Computed values

Compound & Space group & Method & Result & lab value \\
\hline
LiTlInI$_{3}$ & P2$_{1}$/m, no. 11 & r2SCAN+rVV10 & volume 40.1 Å³/atom & - \\
Sr2GdRuO6 & I4/m & r2SCAN & energy above hull 12 meV/atom; cohesive energy 5.77 eV/atom; density 6.31 g/cm³ & - \\
C$_{10}$H$_{20}$O$_{3}$S$_{2}$ & P$\bar{1}$, no. 2 & r2SCAN+rVV10 & electrons per atom (filled shells, S 3p) 4.0; band centre from the valence band top (filled shells, S 3p) -2.25 eV & - \\
CaZrPt & P4/nmm, no. 129 & r2SCAN & field gradient Vzz (Ca) -1.85 ×10²¹ V/m²; field gradient's asymmetry (Ca) 0.00; quadrupole coupling size (Ca) 1.83 MHz; highest NQR line (Ca) 0.391 MHz; field gradient Vzz (Zr) 5.21 ×10²¹ V/m²; field gradient's asymmetry (Zr) 0.00 & - \\
NbPd$_{6}$Au & P4/mmm, no. 123 & r2SCAN & states at the Fermi level 0.49 per eV per atom & - \\
Sc$_{4}$AsS$_{2}$ & Cmcm, no. 63 & r2SCAN & elastic constant (C11) 170 GPa; elastic constant (C12) 67.7 GPa; elastic constant (C13) 61.3 GPa; elastic constant (C22) 147 GPa; elastic constant (C23) 74.2 GPa; elastic constant (C33) 156 GPa & - \\
Ag$_{5}$In$_{3}$ & C2/c, no. 15 & r2SCAN & volume 19.3 Å³/atom & - \\
YPt$_{4}$Ga & Cmcm, no. 63 & r2SCAN & states at the Fermi level per eV per atom of its element (Y 4d) 0.31; states at the Fermi level per eV per atom of its element (Pt 5d) 0.33; states at the Fermi level per eV per atom of its element (Ga 4s) 0.081; states at the Fermi level per eV per atom of its element (Ga 4p) 0.27 & - \\
Ca6N3I2Br & P-3m1 & r2SCAN & hole mass (in the ab plane) 3.6 m_e; hole mass (along c) 19 m_e & - \\
Zr$_{3}$Cu$_{5}$ & P4/mmm, no. 123 & r2SCAN & bulk modulus 134 GPa & - \\
Zr3Rh2 & P4/mmm & r2SCAN & electrons outside the atoms per formula unit 0.07 & - \\
Cs$_{3}$SbTe$_{4}$ & I$\bar{4}$3m, no. 217 & r2SCAN+rVV10 & field gradient Vzz (Cs) -9.81 ×10²¹ V/m²; field gradient's asymmetry (Cs) 0.00; quadrupole coupling size (Cs) 0.813 MHz; highest NQR line (Cs) 0.174 MHz; field gradient Vzz (Sb) 0.00 ×10²¹ V/m²; field gradient Vzz (Te) 78.1 ×10²¹ V/m² & - \\
EuSn$_{2}$I$_{6}$ & R$\bar{3}$m, no. 166 & HSE06 & computed least direct gap 2.11 eV & - \\
NbNi$_{2}$Ir & Pmmn, no. 59 & r2SCAN & permittivity at 633 nm (ε1) 8.1; permittivity at 633 nm (ε2) 34 & - \\
MnIr$_{2}$Al$_{4}$ & R$\bar{3}$m, no. 166 & r2SCAN & computed band gap with spin-orbit coupling 0.00 eV & - \\
(NH$_{4}$)$_{3}$KCu$_{2}$Cl$_{8}$·4H$_{2}$O & P$\bar{4}$, no. 81 & r2SCAN+rVV10 shifted to the HSE06 gap & refractive index at long wavelengths 1.64; electronic permittivity 2.70; refractive index at 589 nm 1.66; birefringence at long wavelengths 0.030; birefringence at 589 nm 0.034; Abbe number 39 & - \\
K$_{2}$MnF$_{5}$·H$_{2}$O & P2$_{1}$/m, no. 11 & r2SCAN+U & field gradient Vzz (Mn) -6.49 ×10²¹ V/m²; field gradient's asymmetry (Mn) 0.24; quadrupole coupling size (Mn) 51.8 MHz; highest NQR line (Mn) 15.4 MHz; field gradient Vzz (O) -13.5 ×10²¹ V/m²; field gradient's asymmetry (O) 0.90 & - \\
Ba$_{6}$Pt$_{2}$Zn & P$\bar{3}$1m, no. 162 & r2SCAN & states at the Fermi level per eV per atom of its element (Ba 5d) 0.47; states at the Fermi level per eV per atom of its element (Pt 5d) 0.030; states at the Fermi level per eV per atom of its element (Zn 3d) 0.001 & - \\
La2Ni7 & R-3m & r2SCAN & states at the Fermi level per eV per atom of its element (La 5d) 0.30; states at the Fermi level per eV per atom of its element (La 4f) 0.041; states at the Fermi level per eV per atom of its element (Ni 3d) 0.63 & - \\
Rb$_{2}$GeTeSe$_{2}$ & C2/m, no. 12 & r2SCAN+rVV10 & energy of formation -0.94 eV/atom & - \\
Na$_{3}$BiCl$_{6}$ & R$\bar{3}$, no. 148 & r2SCAN+rVV10 & electron mass (in the ab plane) 3.3 m_e; electron mass (along c) 1.1 m_e & - \\
Pd12SiBi3 & P4/mmm & r2SCAN & nearest neighbours (Pd–Pd) 2.66 Å; nearest neighbours (Pd–Si) 2.66 Å; nearest neighbours (Pd–Bi) 2.87 Å & - \\
Ca$_{5}$Au$_{2}$Cd & I4/mcm, no. 140 & r2SCAN & resistivity times mean free path along worst axis 24.3 ×10⁻¹⁶ Ω m² & - \\
CaS2O3·6H2O & P-1 & r2SCAN+rVV10 & volume 9.1 Å³/atom & volume = 9.61 Å³/atom (293 K, diffraction) \\